First-principles data

According to MS-B86bl, the (100) surface of Pt2AuGa2 (space group P4/mbm) (3.7 Å film) has a DOS near E_F (about ±0.2 eV) of 0.428 states/eV per atom.

According to HSE06, CuYP (space group P-6m2, #187) (remark: doubtful: it includes the strain energy of another functional's geometry) has a formation energy per atom of -1.14 eV per atom.

At the LDA level, BiCdSb (space group P3m1, #156) (remark: doubtful) shows an average electron speed at the Fermi level of 7.973 10⁵ m/s.

At the PBEsol level, ordered Mg0.5Cd0.25Zn0.25Se (11-20) (space group P3m1, #156) (8.3 Å thick film) shows a calculated minimum direct band gap of 2.121 eV.

At the r2SCAN level, Cu2BaSi (100) (space group Pmmn, #59) (8.3 Å thick film) shows an average nearest-neighbour interatomic distance of 2.580 Å, a film thickness (nucleus to nucleus) of 7.353 Å and a shortest interatomic distance d_min of 2.357 Å.

According to PBEsol, ordered Hf0.75Ti0.25As (space group P3m1, #156) has a second-order elastic constant C33 of 217.7 GPa, a second-order elastic constant C44 of 127.2 GPa, a Hill-averaged Poisson ratio of 0.270, a longitudinal wave velocity of the polycrystalline aggregate of 4.848 km/s, an isotropic aggregate V_S of 2.722 km/s and a Debye temperature from elastic constants of 340.0 K.

At the OFR2 level, a neutral missing palladium atom (VPd) in PdIrTi6 (space group Pm-3, #200) (32-site supercell, all Δμ = 0 relative to the elemental phases) (remark: doubtful: it includes the strain energy of another functional's geometry) shows an E_f of 4.17 eV.

According to HSE06, a neutral missing oxygen atom (VO) in Zn2Rb2OS2 (space group C2/m, #12) (28-atom supercell) has a calculated widest band gap in the vicinity of the Fermi level of 2.956 eV and a calculated gap between the highest occupied and lowest unoccupied levels of 2.956 eV.

According to r2SCAN, Sc substituting for Ta in Ta3W2Mo3 (space group R-3m) (1 in 12) has a substitutional energy of 1.41 eV.

According to r2SCAN, ZnCuAuRh (110) (space group F-43m, #216) (6.4 Å thick film) has a surface formation energy of 1.53 J/m².

At the r²SCAN+SOC level, Sc substituting for In (6-fold site) in In5Se8 (space group I-4m2) (1 in 10) (remark: doubtful: the average over energy may be far from the value at the Fermi level itself, and can even change the other way) shows a DOS near E_F (about ±0.4 eV) of 0.617 states/eV per atom.

According to MACE-MPA-0 (machine-learned potential), Ba2Ir2S3O (space group Pm) has an average volume per atom of 22.8 Å³/atom.

According to PBEsol, a (110) thin film of BAs (thickness of about 12 Å, with substitution of the outermost As by N) has an electron work function of 4.79 eV.

According to HSE06, the (101) surface of Ti2MoGa2 (space group P4/mbm) (12.1 Å film) (remark: doubtful: it includes the strain energy of another functional's geometry) has a surface formation energy of 2.16 J/m².

At the PBEsol level, Ni substituting for Pd in Hf4PdGa (space group P4/mcc) (1 in 4) shows a substitutional energy of 0.40 eV.

According to r2SCAN, BaLi4As2 (11-20) (space group R-3m, #166) (11.1 Å thick film) has an electron affinity of 2.48 eV.

According to HSE06, Sn5Se7 (space group C2/m, #12) has a formation energy per atom of -0.38 eV per atom.

According to HSEsol, substitutional selenium on the phosphorus site (SeP) in Ca5SbP2 (space group Fmmm, #69) (substitution level 1/8) has a DOS near E_F (about ±0.4 eV) of 0.248 states/eV per atom.

According to rVV10, substitutional palladium on the tantalum site (PdTa) (site 2 of 2) in 4H(b)-TaSe2 (substitution level 1/12) has a substitutional energy of 2.21 eV.

According to WC, substitutional antimony on the silicon site (SbSi) in akimotoite (MgSiO3) (space group R-3, #148) (substitution level 1/8) has a M_tot per cell of 1 Bohr magnetons and a highest spin moment of any atom of 0.286 Bohr magnetons.

At the N12 level, the (100) surface of CaAg3In (space group I4mm) (6.2 Å film) (remark: doubtful: it includes the strain energy of another functional's geometry) shows a surface formation energy of 0.78 J/m².

At the LDA level, Cd3ZnHg2S2Se4 (space group P1, #1) shows an average volume per atom of 25.6 Å³/atom.

At the LDA level, Sn3CuAg11Sb (space group Pmm2, #25) shows a DOS near E_F (about ±0.4 eV) of 0.267 states/eV per atom.

At the optB88-vdW level, Na substituting for Ta in TaPd2 (space group Immm) (1 in 9) shows a DOS near E_F (about ±0.4 eV) of 0.586 states/eV per atom.

According to HSE06, substitutional tungsten on the niobium site (WNb) (site 2 of 2) in Mo3Nb2HfN6 (space group P312, #149) (substitution level 1/6) (remark: doubtful: it includes the strain energy of another functional's geometry) has a substitutional energy of 1.89 eV.

According to r²SCAN-L, Al2Cu2Pt (space group P3m1, #156) has a DOS near E_F (about ±0.2 eV) of 0.321 states/eV per atom.

At the PBEsol level, ordered Cd0.25Hg0.25Zn0.5Te (010) (space group Cm, #8) (4.4 Å thick film) shows an electron affinity of 3.25 eV.

According to AM05, a neutral missing silver atom (VAg) (site 4 of 5) in GaZn3Ag12 (space group P4/mmm, #123) (32-atom supercell) has a DOS near E_F (about ±0.4 eV) of 0.284 states/eV per atom.

According to r2SCAN, Al2HfSc4 (10-11) (space group R-3m, #166) (8.2 Å thick film) has an average nearest-neighbour interatomic distance of 2.790 Å, a film thickness (nucleus to nucleus) of 7.585 Å and a shortest interatomic distance d_min of 2.678 Å.

At the optB88-vdW level, Al2GaC (space group P63/mmc, #194) shows a DOS near E_F (about ±0.4 eV) of 0.233 states/eV per atom.

As measured, In0.5Ga0.5N (alloy, wurtzite, P63mc) has a band gap of 1.75 eV (film, 295 K, optical absorption). According to r2SCAN, substitutional oxygen on the nitrogen site (ON) (next to 1 Ga and 3 In) in ordered In0.5Ga0.5N (space group R3m, #160) (substitution level 1/14) has a calculated widest band gap in the vicinity of the Fermi level of 0.474 eV and a calculated gap between the highest occupied and lowest unoccupied levels of 0.000 eV.

At the r²SCAN+D3(BJ)+SOC level, Ta5Ru6Cu (space group Immm) (remark: doubtful: it includes the strain energy of another functional's geometry) shows a formation energy per atom of -0.38 eV per atom.